Calculated properties

Formula; Symmetry; System; Theory; Remark; Result; experiment
copper; -; -; GGA-PBEsol; -; "lattice constant a 3.566 Å; density 9.310 g/cm^3; mean NN distance 2.521 Å"; a = 3.615 Å (ccp), density 8.93 g/cm³ (cubic, 298 K)
wurtzite AlP; P63mc; +1% uniaxial strain along [11-20]; GGA-PBEsol; -; "lattice constant a 3.861 Å; c 6.328 Å; density 2.341 g/cm^3; mean NN distance 2.367 Å; smallest first-neighbour distance of phosphorus 2.367 Å; maximum first-shell P–neighbour separation r_max 2.377 Å"; unstrained AlP (F-43m): density 2.42 g/cm³
HgSiBi2; P3m1; at 6 GPa; GGA-PBEsol; -; "lattice constant a 4.284 Å; density 8.938 g/cm^3; mean NN distance 2.641 Å; smallest first-neighbour distance of mercury 2.751 Å; maximum first-shell Hg–neighbour separation r_max 2.767 Å; volume change -11.40 %"; -
Sr2ZrRuO6; I4/m; -1.5% biaxial strain in the (001) plane; r²SCAN; -; "lattice constant a 5.582 Å; c 8.206 Å; density 6.021 g/cm^3; mean NN distance 2.110 Å; smallest first-neighbour distance of zirconium 2.053 Å; maximum first-shell Zr–neighbour separation r_max 2.092 Å"; -
EuFe4Pt4Al4; I4/mmm; -; PBE+U; -; "lattice constant a 9.143 Å; c 4.915 Å"; -
Ag2PdO2; Immm; at 8 GPa; GGA-PBE; -; "lattice constant a 2.964 Å; b lattice parameter 4.533 Å; c 9.775 Å; density 8.955 g/cm^3; mean NN distance 2.134 Å; smallest first-neighbour distance of palladium 2.046 Å"; Ag2PdO2 (Immm): a = 3.008, b = 4.555, c = 9.898 Å (diffraction, on the paper's own axes)
AgBiO2; C2/m; -; GGA-PBEsol; -; "lattice constant a 12.39 Å; b lattice parameter 3.540 Å; c 6.614 Å; density 8.068 g/cm^3; mean NN distance 2.066 Å; β (conventional cell) 98.27 degrees"; -
PtCuAl4; Cmmm; -; r²SCAN; -; "lattice constant a 5.711 Å; b lattice parameter 8.383 Å; c 4.192 Å; density 6.066 g/cm^3; mean NN distance 2.524 Å; smallest first-neighbour distance of platinum 2.536 Å"; -
TaO2H; P4_2/mmc; at 4.5 GPa; GGA-PBE; -; "lattice constant a 3.827 Å; c 7.719 Å; density 6.285 g/cm^3; mean NN distance 1.918 Å; mean H-site bond distance (CN = 2) 1.914 Å"; -
PtNi3Si4; Pm; +1.5% biaxial strain in the (001) plane; GGA-PBEsol; -; "lattice constant a 5.309 Å; b lattice parameter 3.459 Å; c 5.601 Å; density 7.806 g/cm^3; mean NN distance 2.310 Å; smallest first-neighbour distance of nickel 2.253 Å"; -
TaWC; C2/m; -1.2% biaxial strain in the (001) plane; GGA-PBE; -; "lattice constant a 10.83 Å; b lattice parameter 3.055 Å; c 5.384 Å; density 15.99 g/cm^3; mean NN distance 2.134 Å; smallest first-neighbour distance of tungsten 2.119 Å"; -
Al2NP; R3m; -1.5% biaxial strain in the (0001) plane; GGA-PBE; -; "lattice constant a 3.431 Å; c 17.62 Å; density 2.744 g/cm^3; mean NN distance 2.032 Å; smallest first-neighbour distance of nitrogen 1.913 Å; maximum first-shell N–neighbour separation r_max 2.051 Å"; -
Ge2Si5C5; Cm; at 16 GPa; r²SCAN; doubtful: the cells may differ in a second way, such as a distortion that only some of them made, so their differences needn't come from the stated change; "lattice constant a 17.50 Å; b lattice parameter 2.577 Å; c 6.319 Å; density 4.087 g/cm^3; smallest first-neighbour distance of silicon 1.784 Å; maximum first-shell Si–neighbour separation r_max 2.577 Å"; -
VMoN2; P-3m1; -; GGA-PBEsol; -; "lattice constant a 2.782 Å; c 5.443 Å; density 7.958 g/cm^3; mean NN distance 2.080 Å; smallest first-neighbour distance of nitrogen 2.055 Å; maximum first-shell N–neighbour separation r_max 2.158 Å"; -
gadolinium vanadate; I4_1/amd; -2% biaxial strain in the (110) plane; GGA-PBE; -; "lattice constant a 7.307 Å; c 6.250 Å; density 5.423 g/cm^3; mean NN distance 1.827 Å; smallest first-neighbour distance of vanadium 1.719 Å; maximum first-shell V–neighbour separation r_max 1.719 Å"; "unstrained GdVO4 (I41/amd): density 5.47 g/cm³ (single crystal); unstrained GdVO4 (zircon type, I41/amd): a = 7.211, c = 6.35 Å (X-ray diffraction)"
GeSi2; C2/m; +1.5% uniaxial strain along [100]; GGA-PBE; -; "lattice constant a 14.83 Å; b lattice parameter 3.914 Å; c 9.337 Å; density 3.285 g/cm^3; mean NN distance 2.392 Å; smallest first-neighbour distance of silicon 2.357 Å"; -
BiSbSeTe2; C2/m; -; PBE+D3(BJ); -; "lattice constant a 19.84 Å; b lattice parameter 4.243 Å; c 7.361 Å; density 7.181 g/cm^3; mean NN distance 3.003 Å; β (conventional cell) 97.05 degrees"; -
ordered Sn0.6Ge0.2Si0.2; R3m; -; GGA-PBE; -; "lattice constant a 4.412 Å; c 54.17 Å; density 4.984 g/cm^3; mean NN distance 2.633 Å"; -
CoPd2Ni3; Amm2; -3.6% biaxial strain in the (001) plane; GGA-PBE; -; "lattice constant a 3.617 Å; b lattice parameter 3.613 Å; c 11.17 Å; density 10.19 g/cm^3; mean NN distance 2.487 Å; smallest first-neighbour distance of palladium 2.556 Å"; -
Fe3CoNi; R3m; at 1.5 GPa; GGA-PBEsol; -; "lattice constant a 2.447 Å; c 30.44 Å; density 8.999 g/cm^3; mean NN distance 2.442 Å; smallest first-neighbour distance of cobalt 2.434 Å; maximum first-shell Co–neighbour separation r_max 2.475 Å"; -
zinc-blende ZnO; -; -1.5% biaxial strain in the (111) plane; GGA-PBEsol; -; "lattice constant a 4.534 Å; density 5.802 g/cm^3; mean NN distance 1.963 Å; smallest first-neighbour distance of zinc 1.963 Å; maximum first-shell Zn–neighbour separation r_max 1.964 Å; ε_zz (z normal to the (111) plane) 1.362 %"; "unstrained ZnO (hexagonal, P63mc): density 5.7 g/cm³ (293 K); unstrained ZnO (zinc-blende, F-43m): a = 4.47 Å"
ZrMoO5; Pm; +1% biaxial strain in the (010) plane; GGA-PBEsol; -; "lattice constant a 3.961 Å; b lattice parameter 3.756 Å; c 6.541 Å; density 4.599 g/cm^3; mean NN distance 1.882 Å; smallest first-neighbour distance of oxygen 1.767 Å"; -
Co2PtPd; Cmmm; spins alternating (100) planes; GGA-PBE; -; "lattice constant a 5.386 Å; b lattice parameter 7.335 Å; c 2.706 Å; density 13.03 g/cm^3; mean NN distance 2.647 Å"; -
ZrNbCN; P4/mmm; +3.6% biaxial strain in the (001) plane; GGA-PBEsol; -; "lattice constant a 3.290 Å; c 4.480 Å; density 7.195 g/cm^3; mean NN distance 2.240 Å; smallest first-neighbour distance of nitrogen 2.240 Å; maximum first-shell N–neighbour separation r_max 2.326 Å"; -
rock-salt calcium sulfide; -; at 2 GPa; r²SCAN; -; "lattice constant a 5.646 Å; density 2.662 g/cm^3; mean NN distance 2.823 Å; smallest first-neighbour distance of sulfur 2.823 Å; maximum first-shell S–neighbour separation r_max 2.823 Å; volume change -3.007 %"; "CaS (Fm-3m) at ambient pressure: a = 5.69 Å (powder, X-ray diffraction); CaS (oldhamite, Fm-3m) at ambient pressure: density 2.59 g/cm³ (calculated from X-ray cell)"
W2Mo2S3Se5; P3m1; -; PBE+D3(BJ); -; "lattice constant a 3.230 Å; c 25.00 Å; density 7.720 g/cm^3; mean NN distance 2.470 Å"; -
ScCu3In2O6; C2/m; +0.5% uniaxial strain along [010]; GGA-PBEsol; -; "lattice constant a 11.62 Å; b lattice parameter 3.290 Å; c 9.484 Å; density 5.801 g/cm^3; mean NN distance 1.906 Å; smallest first-neighbour distance of oxygen 1.817 Å"; -
aluminum tantalate; P-4m2; at 2.5 GPa; GGA-PBEsol; -; "lattice constant a 3.376 Å; c 5.075 Å; density 7.805 g/cm^3; mean NN distance 1.907 Å"; AlTaO4 (alumotantite, Pbcn) at ambient pressure: density 7.47 g/cm³
Ho2Co3GaSn4; Cmc2_1; -; GGA-PBE; -; "lattice constant a 4.248 Å; b lattice parameter 25.67 Å; c 6.977 Å"; -
LaBiFe2O6; R3; -; GGA-PBE; -; "lattice constant a 5.618 Å; c 13.79 Å; density 7.344 g/cm^3; mean NN distance 2.047 Å; smallest first-neighbour distance of iron 1.939 Å; maximum first-shell Fe–neighbour separation r_max 2.155 Å"; -
ordered CdS0.5Se0.5; R3m; -; GGA-PBE; -; "lattice constant a 4.288 Å; c 84.14 Å; density 4.995 g/cm^3; mean NN distance 2.607 Å; smallest first-neighbour distance of cadmium 2.568 Å; maximum first-shell Cd–neighbour separation r_max 2.684 Å"; -
Zr6CN3; R3; +1.5% uniaxial strain along [0001]; r²SCAN; -; "lattice constant a 5.655 Å; c 16.07 Å; density 6.732 g/cm^3; mean NN distance 2.283 Å; smallest first-neighbour distance of carbon 2.295 Å; maximum first-shell C–neighbour separation r_max 2.331 Å"; -